When GaP (F-43m) is measured, the volume is 20.24 Å³/atom (diffraction). According to PET-MAD-S 1.6 (machine-learned potential), wurtzite GaP [P63mc] has a cell volume per atom of 20.2 Å³ per atom.
At the MACE-MPA-0+D3(BJ) (machine-learned potential) level, Y$_2$ScCu$_2$AgO$_6$ [C2] shows a cell volume per atom of 15.0 Å³ per atom.